WTiO$_5$ in #31 was studied in r2SCAN, where its longest center-to-vertex distance in the O coordination polyhedron equals 1.996 Å.
Within PBE, ordered Zr$_{0.5}$Hf$_{0.5}$O$_2$ in #13 is found to have a theoretical smallest valence-to-conduction band gap at the same k-point of 4.191 eV.
Within PBEsol, La$_2$Si$_2$O$_7$ in #11 (+1.5% biaxial (001) strain at constant perpendicular cell length) is found to have a theoretical smallest valence-to-conduction band gap at the same k-point of 4.837 eV.
NaCl was studied in PBEsol (remark: without LO-TO splitting), where its highest optical phonon frequency at Γ equals 169 1/cm. Experiment gives NaCl (Fm-3m) a highest zone-centre phonon of 164 cm⁻¹ (film, far-infrared transmission).